compound & symmetry & system & method & result & measured \\
\hline
orthorhombic cesium yttrium fluoride CsY$_{2}$F$_{7}$ & Cmmm & - & HSE & unit-cell parameter a 7.016 Å; unit cell dimension b 11.62 Å; unit-cell edge length c 4.392 Å & - \\
rhombohedral hafnium zirconium tantalum nitride Hf$_{3}$Zr$_{4}$TaN$_{8}$ & R-3m & substitutional bismuth impurity at the zirconium site (site 1 of 2), 1 out of 8 & r²SCAN & unit-cell parameter a 6.416 Å; unit-cell edge length c 16.33 Å; mean dopant–neighbour distance over the 6 closest atoms 2.682 Å; relative change in volume per atom 3.806 % & - \\
monoclinic magnesium lanthanum titanium oxide MgLa$_{2}$TiO$_{6}$ & P2$_{1}$/c & - & r²SCAN & unit-cell parameter a 5.558 Å; unit cell dimension b 5.588 Å; unit-cell edge length c 9.624 Å & a = 5.564 Å (powder XRD, on the paper's own axes) \\
orthorhombic calcium copper oxide Ca$_{2}$CuO$_{3}$ & Immm & substitutional aluminum impurity at the copper site, 1 out of 5 & r²SCAN & unit-cell parameter a 3.238 Å; unit cell dimension b 3.786 Å; unit-cell edge length c 12.18 Å; mean dopant–neighbour distance over the 4 closest atoms 1.813 Å; relative change in volume per atom 0.420 % & - \\
tetragonal Cs$_{2}$SbOF$_{5}$ & I4mm & - & HSE & unit-cell parameter a 6.409 Å; unit-cell edge length c 10.03 Å & - \\
hexagonal silver aluminum oxide AgAlO$_{2}$ & P6$_{3}$/mmc & substitutional germanium impurity at the silver site, 1 out of 8 & r²SCAN & unit-cell parameter a 2.869 Å; unit-cell edge length c 12.30 Å; mean dopant–neighbour distance over the 2 closest atoms 2.128 Å; relative change in volume per atom -0.412 % & - \\
trigonal Ti$_{6}$GeSi$_{2}$ & P31m & substitutional magnesium impurity at the titanium site (11-fold site), 1 out of 18 & r²SCAN & unit-cell parameter a 6.919 Å; unit-cell edge length c 3.488 Å; mean dopant–neighbour distance over the 11 closest atoms 2.895 Å; relative change in volume per atom 1.079 % & - \\
Ga5Al3As2Sb6 & Pm & Se substituting for As (next to 2 Al and 2 Ga), 1 in 4 & r²SCAN & unit-cell parameter a 7.352 Å; unit cell dimension b 4.319 Å; unit-cell edge length c 13.96 Å; mean dopant–neighbour distance over the 4 closest atoms 2.608 Å; relative change in volume per atom 0.834 % & - \\
Fe3PtNi8 & P2/m & - & GGA-PBEsol & unit-cell parameter a 5.019 Å; unit cell dimension b 3.526 Å; unit-cell edge length c 7.924 Å & - \\
tetragonal intermetallic Co$_{2}$Ni & I4/mmm & - & GGA-PBEsol & unit-cell parameter a 2.445 Å; unit-cell edge length c 10.42 Å; ρ 9.416 g cm⁻³; mean nearest-neighbour (NN) spacing 2.436 Å; min. internuclear distance 2.431 Å & - \\
monoclinic intermetallic Y$_{4}$RuIr & C2/c & substitutional tantalum impurity at the yttrium site (12-fold site), 1 out of 16 & r²SCAN & unit-cell parameter a 8.983 Å; unit cell dimension b 13.00 Å; unit-cell edge length c 6.234 Å; mean dopant–neighbour distance over the 12 closest atoms 3.170 Å; relative change in volume per atom -1.664 % & - \\
trigonal potassium sodium rhodium hydride K$_{2}$NaRhH$_{6}$ & P-3m1 & - & r²SCAN & unit-cell parameter a 5.821 Å; unit-cell edge length c 5.625 Å & - \\
tetragonal intermetallic ScTiAl$_{6}$ & P4/mmm & - & r²SCAN & unit-cell parameter a 4.022 Å; unit-cell edge length c 8.033 Å & - \\
tetragonal intermetallic RuAl$_{2}$ & I4/mmm & substitutional hafnium impurity at the ruthenium site, 1 out of 9 & r²SCAN & unit-cell parameter a 3.162 Å; unit-cell edge length c 8.526 Å; mean dopant–neighbour distance over the 14 closest atoms 2.863 Å; relative change in volume per atom 3.550 % & - \\
hexagonal intermetallic FeNi$_{2}$ & P-62m & - & GGA-PBEsol & unit-cell parameter a 6.770 Å; unit-cell edge length c 2.436 Å; ρ 8.926 g cm⁻³; mean nearest-neighbour (NN) spacing 2.377 Å; min. internuclear distance 2.348 Å & FeNi2 (awaruite, Pm-3m): density = 8.1 g/cm³ (natural mineral, specific gravity, minor Co, S and SiO2) \\
orthorhombic inverse perovskite Sr$_{3}$SiO & - & - & r²SCAN & unit-cell parameter a 7.140 Å; unit cell dimension b 10.09 Å; unit-cell edge length c 7.124 Å & a = 7.12, b = 10.07, c = 7.12 Å (powder X-ray diffraction, on the paper's own axes) \\